Crystal  Space group  Method  Remark  Result  observed
bismuth(III) fluoride  Pnma, No. 62  DFT-r2SCAN  -  energy above the ground-state hull 21 meV/atom; cohesive energy per atom 3.82 eV per atom; mass density 8.32 g cm⁻³; DFT+SOC formation energy -2.436 eV per atom  formation enthalpy = -899.6 kJ/mol (solution calorimetry); BiF3 (cubic, Fm-3m): density = 8.3 g/cm³ (298 K); BiF3 (phase not stated): cohesive energy = 3.47 eV per atom (heats of formation)
Ir$_5$ZnAl$_4$  P4/mmm, No. 123  DFT-r2SCAN  metallic, and in good metals electrons carry most of the heat  Wiedemann–Franz estimate of κ$_e$ at room temperature 280 W/m·K; B/G 1.81; P-wave velocity V$_P$ 5.53 km/s; shear wave velocity 3.12 km/s; mean sound velocity v$_m$ 3.47 km/s; Debye characteristic temperature 435 K; κ$_{ph}$,min 1.2 W/m·K  -